First-principles data

[HSE06] CuBaSe2 (space group Cmce, no. 64): calculated energy gap = 0.85 eV
[r2SCAN+D3] Br (space group Immm): volume per atom = 30.2 Å3/atom [measured: Br (Cmce): volume = 32.25 Å³/atom (80 K, diffraction)]